First-principles data

Compound & Symmetry & System & lab value & Method & Remark & Result \\
\hline
SrBiSbO6 & P312 & at 10 GPa & - & PBEsol & without LO-TO splitting & highest phonon wavenumber at q = 0 (without LO–TO splitting) 676 cm-1 \\
LaS & Fm-3m & on the lattice of LaSe & - & PBE & - & average DOS within approximately ±0.2 eV of the Fermi level 0.565 states/eV per atom; Fermi velocity averaged over the Fermi surface 7.452 10⁵ m/s; G_VRH 27.50 GPa; E_Hill 69.09 GPa; C11 108.5 GPa; C12 16.57 GPa \\
AlTaO4 & Pbcn & - & - & PBE & - & reciprocal of the direction-averaged inverse hole effective mass 1.471 mₑ \\
wurtzite BP & - & +3% uniaxial strain along [11-20] & - & RPBE & - & strain energy 12.09 meV atom⁻¹; uniaxial stress (+ tensile, − compressive) 10.41 GPa \\
In5P3As2 & R3m & - & - & r2SCAN+D3(BJ) & - & volume per atom 26 A^3/atom \\
Lu2Si2O7 & C2/m & - & - & PBEsol & - & reciprocal of the direction-averaged inverse hole effective mass 2.748 mₑ \\
GeS & - & sheet & - & PBEsol & - & average nearest-neighbor distance 2.352 angstrom; distance between the outermost atomic planes 2.376 angstrom; a-axis lattice constant 3.829 angstrom; Ge-site bond length averaged over the 5 nearest neighbours 2.637 angstrom \\
ordered AlP0.5As0.5 & R3m & - & - & r²SCAN & - & formation enthalpy -0.7 eV atom⁻¹ \\
NiAg & R-3m & - & - & EAM (force field) & - & Debye temperature (elastic) 271.2 K \\
Mg2AsBr & R3m & at 2 GPa & - & PET-OMat-S (machine-learned potential) & - & lowest q = 0 optical phonon frequency ν_opt (minus sign if imaginary) 40.78 cm-1 \\
CaSnO3 & P4mm & - & - & LDA & - & ΔE relative to Pm-3m -33.93 meV atom⁻¹ \\
PbSi3C4 & P3m1 & - & - & GW (G₀W₀@PBE) & - & theoretical E_g 1.3 eV \\
ordered MgS0.5Se0.5 & P-4m2 & -2% biaxial strain in the (001) plane & - & MACE-MPA-0+D3(BJ) (machine-learned potential) & - & volume per atom 24 A^3/atom \\
BaSrZr2O6 & Amm2 & +3.6% biaxial strain in the (001) plane & - & PBEsol & - & theoretical min. direct gap 3.060 eV \\
NiAl2 & Fm-3m & - & - & PBEsol & - & volume per atom 15 A^3/atom \\
Yb & Fm-3m & - & - & PBEsol+SOC & - & average DOS within approximately ±0.2 eV of the Fermi level 3.573 states/eV per atom; Fermi velocity averaged over the Fermi surface 0.862 10⁵ m/s \\
PdNi7Ge4Si4 & Pm & +2.25% biaxial strain in the (001) plane & - & r²SCAN & doubtful & strain energy 7.835 meV atom⁻¹ \\
YScInN3 & I4mm & -2% biaxial strain in the (100) plane & - & PBEsol & - & strain energy 12.56 meV atom⁻¹; average in-plane normal stress (+ tensile, − compressive) -8.063 GPa \\
Mo4HgPb & C2/m & - & - & PBE & - & total density of states (TDOS) at E_F 0.671 states/eV per atom \\
Y2Al5GaN8 & P4/mmm & on the lattice of Y2Sc5GaN8 & - & PBEsol & - & lowest q = 0 optical phonon frequency ν_opt (minus sign if imaginary) -249.1 cm-1 \\
MnFeB8 & P2/m & -2% uniaxial strain along [001] & - & PET-OMat-S (machine-learned potential) & - & volume per atom 7 A^3/atom \\
P2Se3 & - & sheet, +2% uniaxial strain in its plane, at right angles to a shortest lattice vector, other dimensions held & - & r²SCAN & - & theoretical E_g 2.1 eV \\
SrPbZrTiO6 & Pmm2 & - & - & SCAN & - & reciprocal of the direction-averaged inverse hole effective mass 0.581 mₑ \\
CaCdSi2O6 & C2/c & - & - & SevenNet-0 (machine-learned potential) & - & G_VRH 38.32 GPa; E_Hill 100.8 GPa; Hill-averaged Poisson ratio 0.315; longitudinal wave velocity of the polycrystalline aggregate 5.969 km s⁻¹; speed of sound (shear waves, polycrystal) 3.100 km s⁻¹; Debye temperature (elastic) 442.9 K \\
2H-AgAlO2 & - & +4.5% biaxial strain in the (0001) plane & - & PBE & - & average ε_∞ 5.601; n_avg (long-wavelength limit, mean over directions) 2.367; optical anisotropy Δn (n_e − n_o) -0.152 \\
CdI2-type VTe2 & - & +3% uniaxial strain along [0001] & - & PBE+D3(BJ) & - & average DOS within approximately ±0.2 eV of the Fermi level 0.667 states/eV per atom; Fermi velocity averaged over the Fermi surface 3.271 10⁵ m/s; spin polarization ratio near the Fermi energy 1.41 %; maximum local spin moment 0.729 μ_B; strain energy 2.145 meV atom⁻¹; uniaxial stress (+ tensile, − compressive) 0.929 GPa \\
cubic Si3N4 & - & - & Si3N4 (phase not stated): electronic permittivity = 4 & PBE & - & lowest q = 0 optical phonon frequency ν_opt (minus sign if imaginary) 304.8 cm-1; average ε_∞ 5.296 \\
wurtzite CdSe & - & - & - & r2SCAN+SOC & without LO-TO splitting & highest phonon wavenumber at q = 0 (without LO–TO splitting) 184 cm-1 \\
tetragonal BaNi2As2 & I4/mmm & +1.5% biaxial strain in the (001) plane & unstrained BaNi2As2 (I4/mmm): a = 4.144, c = 11.633 Å (powder XRD) & PBEsol & - & a-axis lattice constant 4.148 angstrom; lattice constant c 11.40 angstrom; mass density 6.851 g/cm^3; average nearest-neighbor distance 2.559 angstrom; shortest Ba–neighbor distance in the first coordination shell 3.419 angstrom; longest Ba bond length in the first coordination shell 3.525 angstrom \\
GeSi6 & R3m & +2% biaxial strain in the (0001) plane & - & PBEsol & - & reciprocal of the direction-averaged inverse hole effective mass 0.210 mₑ; strain energy 10.66 meV atom⁻¹; average in-plane normal stress (+ tensile, − compressive) 4.011 GPa \\
Th2P2SeS & P21/m & at 3 GPa & - & PBEsol & - & theoretical E_g 0.0 eV \\
Zn4Se2STe & Pm & - & - & PBE & - & average electron effective mass 0.12 mₑ \\